Simulation summary

matlockite-type barium hydride chloride by r²SCAN+D3 → volume 23 Å3/atom [experiment: volume 23.32 Å³/atom (diffraction)]
cesium monoantimonide (CsSb) (P212121) by r²SCAN+rVV10 → computed lowest direct bandgap 0.81 eV [experiment: band gap 0.8 eV]
β-bismuth monoiodide (C2/m) by rev-vdW-DF2 → mass per unit volume 6.88 g/cm³, formation energy with respect to competing phases 16 meV per atom
CdInAsS (R3m) by r²SCAN+rVV10 with independent particles and r²SCAN+rVV10's gap → high-frequency dielectric constant ε∞ in the independent-particle approximation 8.81, polarization anisotropy of the absorption onset 0.46 eV
CaSnO3 (Cmcm) by r²SCAN, of the electrons alone, at long wavelengths → refractive index n 1.980, birefringence 0.080
Li3AuO2 (Fmmm) by r2SCAN → magnetic moment 0.0 μB per atom
indium(III) chloride (InCl3) (C2/m) by optB86b-vdW → mass per unit volume 3.44 g/cm³ [experiment: density 3.46 g/cm³ (298 K)]
HfBCl (P-3m1) by r²SCAN+rVV10 → mass per unit volume 8.25 g/cm³, formation energy with respect to competing phases 64 meV per atom, energy of cohesion 6.26 eV per atom, N(EF) 0.20 per eV per atom
IrSnAs (Pmn21) by r2SCAN → volume 19 Å3/atom
SrMgTl2 (Fm-3m) by r2SCAN → formation energy -0.3 eV per atom
Pd5HgSe (P4/mmm), wavelength: 633, thickness: 10 by PBEsol → minimum principal-axis plasma energy ħω_p,min 2.89 eV, reflectivity at 633 nm 63 %, −ε′/ε″ (633 nm) 0.32, CIE L* 83, CIELAB a* 0.00, b* component in CIE L*a*b* color space 6
Ag2S (Cmcm) by r²SCAN+rVV10 → volume 19 Å3/atom [experiment: Ag2S (P21/c): volume 17.97 Å³/atom (diffraction)]
SrIn4 (I4/mmm) by r2SCAN → mass per unit volume 6.22 g/cm³, formation energy with respect to competing phases -12 meV per atom, energy of cohesion 2.69 eV per atom, N(EF) 0.18 per eV per atom
Ga7Zr3N9 (P3m1) by r2SCAN → mass per unit volume 6.34 g/cm³, formation energy with respect to competing phases 54 meV per atom, energy of cohesion 5.18 eV per atom, N(EF) 0.07 per eV per atom
LiCaBi2I (P4/nmm) by r²SCAN+rVV10, from the optical spectrum → Drude plasma frequency 6.14 eV
Mg2PtTe2I4 (P-3m1) by HSE06 → computed band gap 1.1 eV
Li5CuIn3 (P3m1) by r²SCAN, from the optical spectrum → Drude plasma frequency 5.80 eV
PbSn11N16 (P-4m2), temperature: 300, bands: hse06, carriers: electrons, doping: 19 by perturbation theory (r²SCAN) → high-frequency dielectric constant ε∞ used in the AMSET calculation 8.0
Mg2CrB6 (P6/mmm) by r2SCAN → magnetic moment 0.0 μB per atom
BaZn2V2O8 (P-3) by r2SCAN → magnetic moment 0.0 μB per atom
K2BaSiTe4 (I-42m) by r²SCAN+rVV10 → computed EP at the smallest direct gap 0.00 eV, computed absorption onset relative to the band gap 1.04 eV
RbB2F7 (P-1) by r2SCAN → ε∞ 1.84
K4BaP2S (I4/mcm) by r2SCAN → formation energy -0.9 eV per atom
InGeTe3 (P-31m) by r²SCAN+rVV10 with independent particles and G0W0's gap, at long wavelengths → long-wavelength birefringence in the independent-particle approximation 0.357, zero-frequency IPA refractive index n(0) 3.39
hexagonal lithium peroxide, temperature: 300 by PBEsol → maximum directional κ_lat at T = 300 K from the phonon BTE with PBEsol force constants 6.15 W/(m·K), directionally averaged isotopically pure lattice thermal conductivity κ_lat at 300 K from the Boltzmann transport equation with the PBEsol functional 5.75 W/(m·K), 4ph share of the total scattering rate of heat-carrying phonons in a PBEsol phonon BTE calculation at 300 K 19 %, thermal-conductivity-weighted median phonon mean free path Λ50 at 300 K (Boltzmann transport, PBEsol) 5.6 nm
KLi2Pd3 (P6/mmm) by PBEsol → ρph(300 K) along the most conductive axis 5.06 μΩ-cm, ratio of the largest to the smallest principal resistivity 4.18, electron-phonon resistivity at 77 K in the Ziman approximation 1.30 μΩ-cm, phonon-limited (1/ρ)(dρ/dT) at T = 300 K 0.35 % per K, Drude transport lifetime τtr at T = 300 K 35.5 fs, PBEsol plasma energy 4.51 eV
RbWPN4 (P63) by r2SCAN → formation energy -0.7 eV per atom
Rb2PtH3Br3 (P31m) by r2SCAN → magnetic moment 0.0 μB per atom
SrGeS2 (P21/m), compare: mixture by RPBE → volume calculated with the RPBE functional 30.95 Å3/atom, RPBE formation energy -1.191 eV per atom
K2Ba2O3 (I213) by r2SCAN → formation energy -2.0 eV per atom
NaMoF6 (C2/m) by r²SCAN+U → computed band gap 1.7 eV
MgZnGa (Pnma) by r2SCAN → volume 17 Å3/atom